griceite (lithium fluoride) by optB88-vdW -> volume 8.2 Å^3/atom [experiment: volume 8.17 Å³/atom (diffraction)]
InBPSb [R3m, #160], (0001) biaxial strain, ε = +3% by HSE06@PBE -> theoretical band gap 0.95 eV